Simulation summary

crystal  symmetry  case  method  result  observed
fluorite-type SrCl2  Fm-3m  started as fluorite  PBE+D3(BJ)  atomic volume 28.4 Å³/atom  volume = 28.23 Å³/atom (diffraction)
copper gallium diselenide  P4/mmm  [001] axis strained by +3%, remaining dimensions unchanged  PBEsol  D(E) averaged from about 0.2 eV below to about 0.2 eV above EF 0.422 states/eV per atom; Fermi velocity averaged over the Fermi surface 7.334 10⁵ m/s; energy difference ΔE with respect to the unstrained lattice 6.643 meV/atom  -
cesium hexafluoronickelate(IV)  Fm-3m  -  PBE  bulk modulus K 16 GPa  -
WMoO6  P4cc  -2.4% biaxial strain in the (001) plane  LDA  atomic volume 12.2 Å³/atom  -